Compound & Symmetry & Case & Theory & Remark & Result & measured \\
\hline
Zr$_{5}$In$_{2}$Cd & I4/mmm, tetragonal & - & PET-OMat-S (machine-learned potential) & - & elastic constant C44 62.25 GPa; Poisson's ratio (Hill average) 0.303; longitudinal speed of sound in a polycrystal 4.447 km/s; transverse speed of sound in a polycrystal 2.364 km/s; elastic Debye temperature 279.3 K & - \\
molysite (FeCl$_{3}$) & - & - & rVV10 & not the ground state & elastic constant C44 5.84 GPa; largest spin moment on one atom 3.886 μB; Poisson's ratio (Hill average) 0.279 & ordered moment = 4.3 μB (for Fe, 4.2 K) \\
CoNiAg & P3m1 & - & EAM (force field) & - & elastic constant C44 37.22 GPa; Poisson's ratio (Hill average) 0.357; longitudinal speed of sound in a polycrystal 4.546 km/s; transverse speed of sound in a polycrystal 2.144 km/s; elastic Debye temperature 302.5 K & - \\
InHgGaF$_{6}$ & P312, trigonal & - & PET-MAD-S 1.6 (machine-learned potential) & - & elastic constant C44 8.27 GPa; Poisson's ratio (Hill average) 0.443; longitudinal speed of sound in a polycrystal 2.764 km/s; transverse speed of sound in a polycrystal 0.882 km/s; elastic Debye temperature 115.9 K & - \\
Hf$_{4}$GaC$_{3}$ & P6$_{3}$/mmc, hexagonal & - & MACE-MPA-0 (machine-learned potential) & - & elastic constant C44 120.3 GPa; Poisson's ratio (Hill average) 0.220; longitudinal speed of sound in a polycrystal 5.385 km/s; transverse speed of sound in a polycrystal 3.228 km/s; elastic Debye temperature 436.7 K & - \\
Y2Mn3RuSi4 & P-4m2 & - & PET-OMat-S (machine-learned potential) & - & elastic constant C44 84.85 GPa; Poisson's ratio (Hill average) 0.262; longitudinal speed of sound in a polycrystal 6.314 km/s; transverse speed of sound in a polycrystal 3.587 km/s; elastic Debye temperature 471.2 K & - \\
Al$_{8}$Ge & I4/mmm, tetragonal & - & PET-MAD-S 1.6 (machine-learned potential) & - & elastic constant C44 29.00 GPa; Poisson's ratio (Hill average) 0.362; longitudinal speed of sound in a polycrystal 5.888 km/s; transverse speed of sound in a polycrystal 2.735 km/s; elastic Debye temperature 362.7 K & - \\
In4GaAs5 & I-4 & on the lattice of In4GaP5 & PET-OMat-S (machine-learned potential) & - & elastic constant C44 34.76 GPa; Poisson's ratio (Hill average) 0.369; longitudinal speed of sound in a polycrystal 4.470 km/s; transverse speed of sound in a polycrystal 2.033 km/s; elastic Debye temperature 232.8 K & - \\
TaTi2 & Fd-3m & - & DFT (PBEsol) & - & elastic constant C44 3.36 GPa; largest spin moment on one atom 0.529 μB; Poisson's ratio (Hill average) 0.469; longitudinal speed of sound in a polycrystal 4.046 km/s; transverse speed of sound in a polycrystal 0.985 km/s; elastic Debye temperature 130.8 K & - \\
InAs & P6$_{3}$/mmc, hexagonal & - & SevenNet-l3i5 (machine-learned potential) & - & elastic constant C44 5.75 GPa; Poisson's ratio (Hill average) 0.432; longitudinal speed of sound in a polycrystal 3.281 km/s; transverse speed of sound in a polycrystal 1.137 km/s; elastic Debye temperature 132.8 K & InAs (F-43m): Poisson's ratio = 0.282 (isotropic average of measured elastic constants), longitudinal speed of sound = 4.28 km/s, transverse speed of sound = 2.35 km/s; InAs (sphalerite, F-43m): Debye temperature = 249 K (0 K) \\
CaHgPH & P6$_{3}$mc, hexagonal & - & MACE-MPA-0 (machine-learned potential) & - & elastic constant C44 31.72 GPa; Poisson's ratio (Hill average) 0.271; longitudinal speed of sound in a polycrystal 3.953 km/s; transverse speed of sound in a polycrystal 2.214 km/s; elastic Debye temperature 272.8 K & - \\
TaCu$_{5}$ & P$\bar{6}$2m, hexagonal & - & EAM (force field) & - & elastic constant C44 43.48 GPa; Poisson's ratio (Hill average) 0.331; longitudinal speed of sound in a polycrystal 4.259 km/s; transverse speed of sound in a polycrystal 2.141 km/s; elastic Debye temperature 309.2 K & - \\
SrLaFe$_{2}$O$_{5}$ & P4/mmm, tetragonal & - & PET-OMat-S (machine-learned potential) & - & elastic constant C44 40.34 GPa; Poisson's ratio (Hill average) 0.310; longitudinal speed of sound in a polycrystal 5.653 km/s; transverse speed of sound in a polycrystal 2.965 km/s; elastic Debye temperature 413.2 K & - \\
CaCu$_{2}$In & R$\bar{3}$m, rhombohedral & - & MACE-MPA-0 (machine-learned potential) & - & elastic constant C44 16.88 GPa; Poisson's ratio (Hill average) 0.273; longitudinal speed of sound in a polycrystal 3.234 km/s; transverse speed of sound in a polycrystal 1.806 km/s; elastic Debye temperature 215.8 K & - \\
Cu$_{8}$SF$_{6}$ & R$\bar{3}$, rhombohedral & - & PET-MAD-S 1.6+D3(BJ) (machine-learned potential) & doubtful: it relaxed to a cell whose proportions differ from the given one's by over 8% & elastic constant C44 15.81 GPa; Poisson's ratio (Hill average) 0.407; longitudinal speed of sound in a polycrystal 3.376 km/s; transverse speed of sound in a polycrystal 1.337 km/s; elastic Debye temperature 197.4 K & - \\
Mn$_{6}$CN$_{2}$ & P$\bar{3}$1m, trigonal & at 10 GPa & MACE-MPA-0 (machine-learned potential) & - & elastic constant C44 128.8 GPa; Poisson's ratio (Hill average) 0.289; longitudinal speed of sound in a polycrystal 6.719 km/s; transverse speed of sound in a polycrystal 3.662 km/s; elastic Debye temperature 591.5 K & - \\